1. tetragonal AgBa<sub>2</sub> in I4/mmm, No. 139: PBEsol θ<sub>D</sub> from elastic constants 135.4 K
2. orthorhombic Pt<sub>2</sub>La<sub>3</sub>Ca in Pmc2<sub>1</sub>, No. 26: r2SCAN θ<sub>D</sub> from elastic constants 151.1 K
3. orthorhombic Pt<sub>2</sub>Mg<sub>5</sub>Ba in Immm, No. 71: PBEsol θ<sub>D</sub> from elastic constants 231.1 K
4. orthorhombic MoW<sub>5</sub>Ta in Fmm2, No. 42: PBEsol θ<sub>D</sub> from elastic constants 361.7 K
5. Zr2CoNiBi2 in P-4m2: PBEsol θ<sub>D</sub> from elastic constants 303.6 K
6. tetragonal AlNaSe<sub>2</sub> in I-42d, No. 122: r2SCAN θ<sub>D</sub> from elastic constants 204.5 K
7. orthorhombic B<sub>3</sub>AlNAs<sub>2</sub>P in Amm2, No. 38: r2SCAN θ<sub>D</sub> from elastic constants 752.8 K
8. MoP in Pnma: PBEsol θ<sub>D</sub> from elastic constants 561.8 K [measured: MoP (hexagonal WC-type, P-6m2): Debye temperature = 573 K (single crystal, calorimetric, specific heat)]
9. orthorhombic Ag<sub>3</sub>Co<sub>5</sub> in Cmmm, No. 65: EAM (force field) θ<sub>D</sub> from elastic constants 325.4 K
10. tetragonal ZnCdSiGeAs<sub>4</sub> in I-4, No. 82: r2SCAN θ<sub>D</sub> from elastic constants 317.7 K
11. orthorhombic Cu<sub>3</sub>SbTe<sub>4</sub> in Pmn2<sub>1</sub>, No. 31: PBEsol θ<sub>D</sub> from elastic constants 188.7 K
12. CaCuAuSiSe4 in C2: PET-OMat-S+D3(BJ) (machine-learned potential) θ<sub>D</sub> from elastic constants 171.0 K